fcc Ar: calculated and measured properties

Bulk modulus. Calculations give 3.15 GPa with r2SCAN+D3(BJ), 7.2 GPa with DFT-LDA, 2.01 GPa with HSE06+D3, 1.73 GPa with PET-OMAD-S+D3(BJ) (machine-learned potential), 3.06 GPa with PET-OMat-S+D3(BJ) (machine-learned potential), 4.95 GPa with rVV10 and 3.73 GPa with rev-vdW-DF2. Experiment gives 2.7 GPa (fcc, low temperature), 2.83 GPa (solid), 2.67 GPa (fcc, low temperature) and 2.65 GPa (low-temperature).

Cohesive energy. Calculations give 0.11 eV/atom with r2SCAN+rVV10. In the lab it is 7.74 kJ/mol, or 0.0802 eV per atom (fcc, extrapolated to 0 K) and 1.84 kcal/mol, or 0.0798 eV per atom (fcc, heat of sublimation).

Density. Calculations give 1.785 g/cm³ with r2SCAN+D3(BJ), 1.9 g/cm³ with r2SCAN+rVV10 and 1.542 g/cm³ with HSE06+D3. Measurements give 1.771 g/cm³ (fcc, 0 K).